- ordered Ga₀.₅Al₀.₅P₀.₇₅Sb₀.₂₅ (R3m, No. 160): HSE06 hybrid DFT calculated Eg^dir 0.600 eV
- BaSiN₂ (I4̄2d, No. 122), (110) biaxial strain, ε = +0.8%: SOGGA11 (remark: without LO-TO splitting) highest optical phonon frequency at Γ 998 cm⁻¹
- Ga₆Zr₂Sc (P6/mmm, No. 191): r2SCAN meta-GGA calculated energy gap 0.0 eV
- Mo₃S₃Se₂Te (P3m1, No. 156): GFN1-xTB (tight binding) (remark: doubtful: it relaxed to a cell whose proportions differ from the given one's by over 8%) elastic modulus C33 97.50 GPa, elastic modulus C44 15.65 GPa, νH 0.271
- AgLiO (F4̄3m, No. 216): r2SCAN meta-GGA theoretical density 5.696 g/cc, ⟨dNN⟩ 2.314 Å, average distance d_avg from Li to the 4 nearest atoms 2.314 Å, average distance d_avg from Ag to the 4 nearest atoms 2.314 Å
- MgCu2GeTe3Se (Cm): DFT (PBEsol) B0 54 GPa
- Mg9CdIn2 (P-3m1): DFT-LDA (remark: doubtful: it includes the strain energy of another functional's geometry) E_f -0.1 eV/atom
- GdVO4 (I41/amd): HSE06 hybrid DFT max. atomic spin moment ms 6.949 μB
- BiLiOSe (P4/nmm, No. 129), -2.25% (001) biaxial strain, out-of-plane dimension fixed: M06 calculated energy gap 3.2 eV
- VNb₅CN₅ (P3m1, No. 156): DFT (PBEsol) electronic density of states near the Fermi level (within about 0.4 eV) 0.313 states/eV per atom, Voigt–Reuss–Hill shear modulus 207.3 GPa, Young's modulus (Voigt–Reuss–Hill average) 513.4 GPa, elastic modulus C11 570.0 GPa, elastic modulus C12 218.9 GPa, elastic modulus C13 140.1 GPa
- ordered PdIn₀.₅Al₀.₅ (P4/mmm, No. 123): SevenNet-l3i5 (machine-learned potential) B0 110 GPa
- RhRbS₂ (R3m, No. 160): DFT (PBEsol) Debye temperature ΘD from the average sound velocity 325.6 K
- PdGe (P213), at 10 GPa: optB88-vdW (remark: without LO-TO splitting) highest optical phonon frequency at Γ 195 cm⁻¹
- InAlGaB₂N₅ (Cm, No. 8), (001) biaxial strain, ε = -1.6%: DFT (PBEsol) elastic strain energy 6.361 meV/atom, ⟨σ∥⟩ (tension positive) -6.933 GPa
- ScHfGa6 (P4/mmm): MS2 V/N 17 Å³ per atom
- ordered GaTe₀.₂₅Se₀.₂₅S₀.₅ (Cm, No. 8): r²SCAN+D3(BJ) average distance d_avg from Ga to the 4 nearest atoms 2.442 Å
- ordered In₀.₅GaAl₀.₅NAs (Pm, No. 6), under 2 GPa pressure: DFT (PBEsol) lowest optical phonon frequency at Γ (imaginary shown as negative) 44.98 cm⁻¹
- VCoSi (F-43m), +0.8% biaxial strain in the (001) plane: DFT (PBEsol) elastic strain energy 1.854 meV/atom, ⟨σ∥⟩ (tension positive) 2.941 GPa
- wurtzite GaN (P63mc), -1% biaxial strain in the (10-10) plane: PET-OMat-S (machine-learned potential) elastic strain energy 2.811 meV/atom, ⟨σ∥⟩ (tension positive) -3.856 GPa
- 3R-GaCuO₂: PET-OMAD-S (machine-learned potential) B0 162 GPa; vs measured: bulk modulus = 202 GPa (delafossite, powder)
- AlMnF₅ (Immm, No. 71), +2.4% (100) biaxial strain, out-of-plane dimension fixed: r²SCAN+rVV10 max. atomic spin moment ms 4.419 μB, elastic strain energy 11.19 meV/atom, ⟨σ∥⟩ (tension positive) 5.833 GPa; vs measured: unstrained AlMnF5 (phase not stated): ordered moment = 4.05 μB (for Mn, 1.2 K)
- VZr₂HfN₄ (P3m1, No. 156): N12 E_f -1.4 eV/atom
- Zn₂HgBeMg₂Te₆ (C2, No. 5): DFT-LDA calculated energy gap 1.2 eV
- CuRb₂F₅ (P4/mmm, No. 123): r2SCAN meta-GGA (remark: not the ground state; without LO-TO splitting) highest optical phonon frequency at Γ 503 cm⁻¹